Crystal  Symmetry  System  Method  Remark  Result  measured
rhombohedral BiI3  R-3  -  HSEsol  -  a 7.576 angstrom; c lattice constant 21.163 angstrom  a = 7.516 Å (BiI3 type)
Co3O4  Fd-3m  -  r2SCAN  -  volume per atom 9.3 Å³/atom  volume = 9.43 Å³/atom (296 K, diffraction)
B2 TiRu  -  -  r2SCAN  -  atomisation energy per atom 6.32 eV atom⁻¹  -
Bi4GeTe7  P-3m1  after r2SCAN+rVV10 structural relaxation  DD-RSH-CAM  without spin–orbit coupling, which may invert its bands  calculated energy band gap 0.79 eV  band gap = 0.21 eV (powder, temperature dependence of resistivity in the intrinsic region)
EuWO4  I41/a  -  r2SCAN  -  volume per atom 14.2 Å³/atom  -
NdGaO3  Pnma  -  PBEsol  -  longitudinal sound speed 6.20 km s⁻¹; transverse acoustic velocity 3.30 km s⁻¹; characteristic Debye temperature Θ 485 K  Debye temperature = 514.2 K (77 K, from elastic constants, ultrasonic elastic constants)
BaMnO3  P63mc  -  SCAN  without LO-TO splitting  top zone-centre optical mode 686 cm^-1  highest zone-centre phonon = 663 cm⁻¹ (polycrystal, 300 K, infrared reflectivity)
Sr2CdGe2OS6  P-421m  on the r2SCAN structure  G₀W₀@HSE06  -  calculated direct gap Eg^dir 4.61 eV  band gap = 2.95 eV (tetragonal)
KV4O10  Cmcm  -  LAK  -  total magnetic moment per atom 0.07 μB/atom  -
cubic elpasolite Cs2KMnF6  -  -  B3LYP  -  polycrystalline shear modulus G 16.4 GPa; isotropic Young's modulus 42.2 GPa; isotropic Poisson's ratio 0.284  -
KEuGeS4  P21  -  vdW-DF3-opt2  -  volume per atom 25.1 Å³/atom  volume = 25.33 Å³/atom (167 K, diffraction)
3C-AlN  -  -  vdW-DF2  -  E_form -1.60 eV atom⁻¹  AlN (P63mc): formation enthalpy = -318 kJ/mol (298.15 K)
zinc-blende GaAs  F-43m  -  HSE06+D3  -  static dielectric constant 12.2  static permittivity = 12.5 (zincblende, 300 K)
Sc5Ge3  P63/mcm  -  HSE06+D3  -  volume per atom 19.1 Å³/atom  -
CaF2  Fm-3m  -  RPBE  -  TO phonon frequency at Γ 199 cm^-1  zone-centre TO phonon = 257 cm⁻¹ (infrared-active mode)
NbAu2  P6/mmm  -  LAK  -  a 4.737 angstrom; c lattice constant 2.792 angstrom  a = 4.61, c = 2.72 Å (diffraction)
rock-salt TiN  Fm-3m  -  PBE+D3  -  E_form -1.87 eV atom⁻¹  formation enthalpy = -336 kJ/mol (NaCl type, 298 K)
CaAlSiN3  Cc  -  PBE0  -  a 9.847 angstrom; unit cell dimension b 5.646 angstrom; c lattice constant 5.033 angstrom; β 90.11 degrees  -
orthorhombic SiS2  -  -  PBEsol  -  volume per atom 26.1 Å³/atom  volume = 24.65 Å³/atom (diffraction)
CoP3  Im-3  -  PBEsol  -  a 7.640 angstrom  a = 7.702 Å (skutterudite, 298 K)
RuSe2  Pa-3  -  rev-vdW-DF2  -  E_form -0.44 eV atom⁻¹  formation enthalpy = -38.6 kcal/mol (298 K)
monoclinic Na3AlF6  -  after r2SCAN+rVV10 structural relaxation  r2SCAN  of the electrons alone, at long wavelengths  refractive index n 1.36; refractive index anisotropy (Δn) 0.00146  refractive index = 1.32 (at 550 nm), size of the birefringence = 0.001 (cryolite, monoclinic, at 589 nm, maximum birefringence)
orthorhombic BaZn2As2  -  based on the r2SCAN crystal structure  LAK  -  calculated direct gap Eg^dir 0.70 eV  -
CsTi3Bi5  P6/mmm  -  optB88-vdW  -  E_form -0.34 eV atom⁻¹  -